Lattice thermal conductivity at 300 K: calculated and measured

zinc-blende InSb (F-43m): calculated: PBEsol 13.91 W/(m K); r2SCAN 16.05 W/(m K); Boltzmann equation in the hybrid HSE06 17.11 W/(m K) | lab: 0.17 W/(cm K), or 17 W/(m K) (thermal conductivity, 273 K)
Co2B (I4/mcm): calculated: r2SCAN 16 W/(m K) | lab: 14 W/(m K) (thermal conductivity)
orthorhombic SrSnO3 (Pnma): calculated: r2SCAN 4.9 W/(m K); Boltzmann equation in r2SCAN 4.93 W/(m K) | lab: 4.5 W/(m K) (thermal conductivity, polycrystal, 295 K)
Pr2Zr2O7 (Fd-3m): calculated: r2SCAN 1.9 W/(m K) | lab: 1.5 W/(m K) (thermal conductivity)
cassiterite (SnO2): calculated: r2SCAN 45.17 W/(m K); Boltzmann equation in PET-MAD, on a structure that the potential relaxed and DFT didn't, by the Boltzmann equation in a learned potential 44.91 W/(m K); PBEsol 37.43 W/(m K) | lab: 0.311 W/(cm K), or 31.1 W/(m K) (thermal conductivity, ceramic, 315 K, 98 wt% SnO2, bulk density 6.5 g/cm3); 30.4 W/(m K) (thermal conductivity, 328 K); 30.3 W/(m K) (thermal conductivity, ceramic, 311 K, 98% SnO2, bulk density 6.62 g/cm3)
Sm2O3 (Ia-3): calculated: Boltzmann equation in PET-OMat, on a structure that the potential relaxed and DFT didn't, by the Boltzmann equation in a learned potential 8.95 W/(m K) | lab: 2.07 W/(m K) (thermal conductivity, cubic, Mn2O3 type); 2.08 W/(m K) (thermal conductivity, cubic)
CaMg2Sb2 (P-3m1): calculated: PET-OMAD-S+D3(BJ) (machine-learned potential) 6.25 W/(m K); PBEsol 5.043 W/(m K); r2SCAN 5.465 W/(m K) | lab: 4.55 W/(m K) (thermal conductivity, polycrystal, 295 K, laser flash)
Mg2Si (Fm-3m): calculated: PBEsol 11.02 W/(m K); r2SCAN 12.92 W/(m K); PET-MAD-S 1.6 (machine-learned potential) 11.32 W/(m K) | lab: 7.9 W/(m K) (thermal conductivity, 300 K); 8 W/(m K) (thermal conductivity, 300 K, lattice part, approximate)
PtSe2 (P-3m1): calculated: Boltzmann equation in PET-MAD, on a structure that the potential relaxed and DFT didn't, by the Boltzmann equation in a learned potential 35.56 W/(m K) | lab: 39.3 W/(m K) (thermal conductivity, in the basal plane, 119 nm thick flake, from Eg mode, optothermal Raman)
Rh (Fm-3m): calculated: r2SCAN 50 W/(m K) | lab: 148 W/(m K) (thermal conductivity, fcc)
half-Heusler LiMgBi: calculated: Boltzmann equation in PET-MAD (on a structure that the potential relaxed and DFT didn't), by the Boltzmann equation in a learned potential 9.5 W/(m K); r2SCAN+rVV10 7.4 W/(m K); Boltzmann equation in r2SCAN 7.14 W/(m K) | lab: 5.2 W/(m K) (thermal conductivity, single crystal, 300 K, thermal transport on a homemade instrument)
alpha-Fe2SiO4: calculated: r2SCAN+U 4 W/(m K) | lab: 3.5 W/(m K) (thermal conductivity, 296 K); 3 W/(m K) (thermal conductivity, fayalite, 293 K); 3.16 W/(m K) (thermal conductivity, fayalite)
sulvanite Cu3NbS4 (P-43m): calculated: PBEsol 5.483 W/(m K); PET-OMat-S+D3(BJ) (machine-learned potential) 6.606 W/(m K); r2SCAN 4.3 W/(m K) | lab: 2.71 W/(m K) (thermal conductivity, polycrystal, 323 K, laser flash)
rhombohedral Bi2Se3 (R-3m): calculated: Boltzmann equation in r2SCAN+D4 1.98 W/(m K); Boltzmann equation in PET-MAD (on a structure that the potential relaxed and DFT didn't), by the Boltzmann equation in a learned potential 1.8 W/(m K); Boltzmann equation in the hybrid HSE06+D3, by the Boltzmann equation in HSE06 2.47 W/(m K) | lab: 2.4 W/(m K) (thermal conductivity, 298 K); 1.34 W/(m K) (thermal conductivity, 300 K)
Sb2Te3 (R-3m): calculated: Boltzmann equation in r2SCAN+rVV10 1.6 W/(m K); Boltzmann equation in the hybrid HSE06+D3, by the Boltzmann equation in HSE06 2.04 W/(m K) | lab: 2.4 W/(m K) (thermal conductivity, tetradymite, 298 K); 0.04 W/(cm K), or 4 W/(m K) (thermal conductivity, 300 K); 4.2 W/(m K) (thermal conductivity, p-type, total)
stannite-type Cu2CdSnSe4: calculated: PET-OMAD-S+D3(BJ) (machine-learned potential) 3.711 W/(m K); r2SCAN 5.5 W/(m K); PBEsol 5.022 W/(m K) | lab: 1.01 W/(m K) (thermal conductivity); 2.9 W/(m K) (thermal conductivity, polycrystal, 295 K, laser flash)